- cubic Be2CrCo (Fm-3m): DFT-PBEsol net magnetic moment 0.65 μB per atom
- orthorhombic GdIr2Ga3 (Cmcm): PBE+U net magnetic moment 0.00 μB per atom
- cubic SrCo3Sn4O12 (Im-3): DFT-r2SCAN net magnetic moment 0.15 μB per atom
- monoclinic Rb2K4Fe2O5 (C2/m): PBE+U net magnetic moment 0.00 μB per atom
- Hg4CoO5 (C2/m): PBE+U net magnetic moment 0.29 μB per atom
- rhombohedral Mn2ZrTiO6 (R3): optB86b-vdW+U (remark: not the ground state) net magnetic moment 1.00 μB per atom
- AgCrP2Se6, freestanding sheet: DFT (LDA) net magnetic moment 0.30 μB per atom
- cubic MnRhNiSn (F-43m), at 15 GPa: DFT-r2SCAN net magnetic moment 1.16 μB per atom [measured: MnRhNiSn (L2_1 Heusler, Fm-3m) at ambient pressure: saturation moment per atom 1.01 μB]
- hexagonal Ba4Ni3F14 (P-62m): DFT-r2SCAN net magnetic moment 0.10 μB per atom
- CrFeNi2 (Pmmm): AM05 net magnetic moment 0.00 μB per atom
- tetragonal Hf2CrCN2 (I4/mmm), in the Hf2TiCN2 lattice: DFT-PBEsol net magnetic moment 0.37 μB per atom
- rhombohedral Gd3CoAu5 (R-3): PBE+U net magnetic moment 2.27 μB per atom
- cubic HoSb (Fm-3m), in the HoBi lattice: DFT-PBEsol net magnetic moment 1.88 μB per atom
- tetragonal CrO (P42/mmc): DFT-r2SCAN net magnetic moment 0.00 μB per atom
- tetragonal Mg2Mn2N (P4/mmm), uniaxially strained by +1% along [100]: DFT-PBE (remark: not the ground state) net magnetic moment 0.90 μB per atom
- tetragonal TaNb2Co3 (P4/mmm), in the ferromagnetic phase: DFT (LDA) net magnetic moment 0.00 μB per atom
- Ta2VRu3Si3 (Amm2): SCAN net magnetic moment 0.19 μB per atom
- orthorhombic Ti2TaVO8 (Cmm2): PBE+U net magnetic moment 0.17 μB per atom
- hexagonal MoVS4 (P-6m2): DFT-r2SCAN net magnetic moment 0.16 μB per atom
- hexagonal PrRu3B2 (P6/mmm), under biaxial strain of -3% in the (0001) plane: DFT-PBEsol net magnetic moment 0.01 μB per atom
- RuNiF6, freestanding sheet: DFT-PBE (remark: not the ground state) net magnetic moment 0.50 μB per atom
- hexagonal NbMnSi (P-62m), under biaxial strain of +3% in the (0001) plane: DFT (LDA) net magnetic moment 0.17 μB per atom
- trigonal FeCoNi (P3m1): DFT-PBEsol net magnetic moment 1.53 μB per atom [measured: Fe0.333Co0.333Ni0.333 (alloy, Fm-3m): saturation moment per atom 1.702 μB (5 K, SQUID magnetometry)]
- FeMoSi2 (P21), +2% biaxial strain in the (001) plane: DFT-PBEsol net magnetic moment 0.10 μB per atom